{"compound": "FePd2PtNi4", "space_group": "P4mm", "method": "MACE-MPA-0 (machine-learned potential)", "bulk modulus [GPa]": 199}
{"compound": "D019 Ti3Ga", "system": "[11-20] axis strained by +1.5%, remaining dimensions unchanged", "method": "PET-MAD-S 1.6+D3(BJ) (machine-learned potential)", "remark": "without LO-TO splitting", "highest zone-center phonon frequency [cm-1]": 284}
{"compound": "Ca3ZnO4", "space_group": "R-3m", "method": "DFT (LDA)", "formation energy [eV/atom]": -2.81}
{"compound": "BaTeF6", "space_group": "Fdd2", "system": "uniaxial [010] strain of +1%", "method": "DFT-PBEsol", "mean electron effective mass [m_e]": 3.50}
{"compound": "SnSiO4", "space_group": "Cmmm", "system": "uniaxial [001] strain of -0.5%", "method": "DFT-PBE", "lowest optical phonon at the zone centre (negative if imaginary) [cm⁻¹]": 140.7, "mean electronic relative permittivity": 4.140}
{"compound": "Pb3Ge2Te5", "space_group": "R-3m", "method": "DFT-PBEsol", "lattice constant a [Å]": 4.383, "lattice constant c [Å]": 54.44, "density [g/cm³]": 7.728, "mean distance to the nearest neighbour [Å]": 3.072}
{"compound": "hexagonal Mg2Ni", "space_group": "P6222", "system": "+2.4% biaxial strain in the (10-10) plane", "method": "DFT-PBEsol", "density of states within about 0.4 eV of the Fermi level [states/eV per atom]": 0.535, "energy relative to the unstrained cell [meV/atom]": 7.981, "mean in-plane stress, positive in tension [GPa]": 2.943}
{"compound": "TiSn2S4Se2", "space_group": "P-3m1", "system": "(0001) in-plane biaxial strain of +1.6%", "method": "PBE+D3(BJ)", "energy relative to the unstrained cell [meV/atom]": 4.761, "mean in-plane stress, positive in tension [GPa]": 2.171}
{"compound": "InGa2Bi3", "space_group": "I-4m2", "system": "+1% biaxial strain in the (001) plane", "method": "DFT-PBE", "lattice constant a [Å]": 4.698, "lattice constant c [Å]": 19.59, "density [g/cm³]": 6.766, "mean distance to the nearest neighbour [Å]": 2.841, "shortest distance from In to its first shell of neighbours [Å]": 2.944, "longest distance from In to its first shell of neighbours [Å]": 2.944}
{"compound": "Ta2NbN3", "space_group": "R32", "system": "(10-10) in-plane biaxial strain of +1.6%", "method": "DFT-PBEsol", "remark": "without LO-TO splitting", "highest zone-center phonon frequency [cm-1]": 570}
{"compound": "Ti2GaAl", "space_group": "Cmmm", "method": "DFT (r2SCAN)", "volume [Å³/atom]": 15.7}
{"compound": "GeSiO4", "space_group": "I-4", "system": "(001) in-plane biaxial strain of +1.5%", "method": "PET-MAD-S 1.6 (machine-learned potential)", "volume [Å³/atom]": 15.6}
{"compound": "Zn4ZrSb2As2", "space_group": "P4/mmm", "system": "-1.5% biaxial strain in the (001) plane", "method": "DFT-PBEsol", "remark": "doubtful", "energy relative to the unstrained cell [meV/atom]": 4.188}
{"compound": "MoSeTe", "space_group": "P-6m2", "method": "GW (G0W0@LDA)", "remark": "doubtful", "calculated smallest direct gap [eV]": 0.884}
{"compound": "Sr2TiNbO6", "space_group": "P4/mmm", "system": "uniaxial [100] strain of -0.8%", "method": "MACE-MPA-0 (machine-learned potential)", "energy relative to the unstrained cell [meV/atom]": 0.760, "uniaxial stress, positive in tension [GPa]": -2.375}
{"compound": "HfSnPtSe6", "space_group": "P3m1", "system": "uniaxial [1-100] strain of +1%", "method": "DFT (LDA)", "energy relative to the unstrained cell [meV/atom]": 0.730, "uniaxial stress, positive in tension [GPa]": 1.051}
{"compound": "Cd3MgZn2O6", "space_group": "P31m", "method": "DFT-PBEsol", "remark": "doubtful: the gap is so narrow that the bands may be inverted", "mean electron effective mass [m_e]": 0.09}
{"compound": "θ-aluminum oxide", "space_group": "C2/m", "system": "(001) in-plane biaxial strain of +3%", "method": "DFT-PBE", "lattice constant a [Å]": 12.29, "lattice constant b [Å]": 3.029, "lattice constant c [Å]": 5.608, "density [g/cm³]": 3.351, "mean distance to the nearest neighbour [Å]": 1.817, "shortest distance from O to its first shell of neighbours [Å]": 1.773, "lab value": "Al2O3 (C2/m): a = 11.795, b = 2.91, c = 5.621 Å (powder, diffraction structure refinement, on the paper's own axes); unstrained Al2O3 (θ, C2/m): density = 3.56 g/cm³ (293 K)"}
{"compound": "RbIn2CrF10", "space_group": "Pmma", "method": "PBE+U", "lattice constant a [Å]": 8.014, "lattice constant b [Å]": 7.763, "lattice constant c [Å]": 6.743}
{"compound": "wurtzite zinc(II) selenide", "system": "(0001) in-plane biaxial strain of -0.75%", "method": "DFT-PBE", "calculated band gap [eV]": 1.28, "lab value": "unstrained ZnSe (wurtzite, P63mc): band gap = 2.8 eV"}
{"compound": "B3NAs2", "space_group": "Imm2", "method": "DFT (r2SCAN)", "hole mass (harmonic mean over directions) [m_e]": 0.237}
{"compound": "Zr4Co7Ge6", "space_group": "Im-3m", "system": "+1.2% biaxial strain in the (111) plane", "method": "DFT (r2SCAN)", "density of states within about 0.4 eV of the Fermi level [states/eV per atom]": 0.479}
{"compound": "Sc3InN4", "space_group": "Cmmm", "system": "-2.4% biaxial strain in the (001) plane", "method": "GLLB-SC", "hole mass (harmonic mean over directions) [m_e]": 0.584}
{"compound": "LaGa2BO6", "space_group": "R32", "method": "hybrid DFT (HSE06)", "calculated smallest direct gap [eV]": 3.063}
{"compound": "Gd2TlP2", "space_group": "Cmc21", "method": "PBE+U", "calculated gap between filled and empty bands at the mesh's k-points, which can be wider than the band gap (0 if under 0.1 eV) [eV]": 0.00}
{"compound": "Zn2SSe", "space_group": "P3m1", "system": "+2.25% biaxial strain in (0001), no Poisson relaxation", "method": "HSE06@PBE", "calculated smallest direct gap [eV]": 2.423}
{"compound": "6H-CdI2", "space_group": "P-3m1", "system": "+1.5% biaxial strain in the (0001) plane", "method": "PBE+D3(BJ)", "volume [Å³/atom]": 36.1, "lab value": "unstrained CdI2 (P3m1): volume = 35.45 Å³/atom (diffraction)"}
{"compound": "perovskite potassium trifluorozincate", "space_group": "Pm-3m", "system": "uniaxial [001] strain of +2%", "method": "PBE+D3", "volume [Å³/atom]": 14.2, "lab value": "unstrained KZnF3 (Pm-3m): volume = 13.29 Å³/atom (diffraction)"}
{"compound": "LiNiGe3O8", "space_group": "Pc", "method": "DFT (r2SCAN)", "net magnetic moment [μB/atom]": 0.00}
{"compound": "PtNi3Si4", "space_group": "Pm", "system": "(001) in-plane biaxial strain of -0.5%", "method": "revPBE", "density of states within about 0.2 eV of the Fermi level [states/eV per atom]": 0.301, "energy relative to the unstrained cell [meV/atom]": 0.612, "mean in-plane stress, positive in tension [GPa]": -1.417}
{"compound": "In6GaAlN8", "space_group": "Pm", "method": "DFT (LDA)", "remark": "doubtful: it includes the strain energy of another functional's geometry", "formation energy [eV/atom]": -0.37}
{"compound": "ZnCNi3", "space_group": "Pm-3m", "system": "on the lattice of MgCNi3", "method": "DFT-PBE", "density of states within about 0.2 eV of the Fermi level [states/eV per atom]": 0.861, "largest spin moment on one atom [μB]": 0.000, "Drude plasma energy (mean over directions) [eV]": 3.400, "resistivity times mean free path, ρλ (mean over directions) [10⁻¹⁶ Ω m²]": 11.26}